Compound & Symmetry & Functional & est. Ce(III) 5d-to-4f transition energy in emission [eV] \\
\hline
Ca2ZrO4 & Pbam & an estimate of Ce³⁺'s light (PBEsol ΔSCF and a learned potential's force constants, scaled to measurement) & 2.51 \\
RbBa2Sr2Ca2H5S4 & Ccce & an estimate of Ce³⁺'s light (PBEsol ΔSCF and a learned potential's force constants, scaled to measurement) & 1.61 \\